TlGaTe2 (I4/mcm) | vdW-DF-cx | lattice parameter a: 8.355 angstrom | cell parameter along the c axis: 6.825 angstrom [experiment: a = 8.429 Å]
3R-AgGaO2 | r²SCAN+D3 | calculated electronic band gap: 1.13 eV [experiment: optical gap = 2.4 eV (powder, optical onset)]
I2 O6 Pd1 (Pbca, orthorhombic) | vdW-DF3-opt2 | lattice parameter a: 5.738 angstrom | cell length b: 5.958 angstrom | cell parameter along the c axis: 15.123 angstrom [experiment: a = 5.839, b = 6.037, c = 15.071 Å (293 K, diffraction, on the paper's own axes)]
ordered In0.5Al0.5P (I-42d, tetragonal) | r²SCANh | calculated electronic band gap: 2.45 eV [experiment: In0.5Al0.5P (zincblende random alloy, F-43m): smallest direct gap = 2.6 eV (film, low-temperature optical absorption)]
C1 In1 Ti2 (P6_3/mmc, hexagonal) | r²SCAN+rVV10 | crystal cohesive energy: 5.86 eV per atom
Au1 Cl4 Rb1 (C2/c, monoclinic) | r²SCAN+D3 | calculated E_g^dir: 2.18 eV
Cl4 Zr1 (P2/c, monoclinic) | rev-vdW-DF2 | lattice parameter a: 6.320 angstrom | cell length b: 7.394 angstrom | cell parameter along the c axis: 6.216 angstrom | beta: 108.86 deg [experiment: a = 6.361, b = 7.407, c = 6.256 Å (X-ray diffraction, on the paper's own axes)]
YAB (YAl3(BO3)4) (R32) | vdW-DF2 | B_0: 179 GPa